Simulation summary

Al2Ta3Ti3C4 (space group P3m1)
functional: SevenNet-l3i5 (machine-learned potential)
bulk modulus: 184 GPa

cubic scandium nitride
functional: DFT (r2SCAN)
bulk modulus: 214 GPa
observed: bulk modulus = 221 GPa (powder, synchrotron XRD in a diamond anvil cell to 53.9 GPa)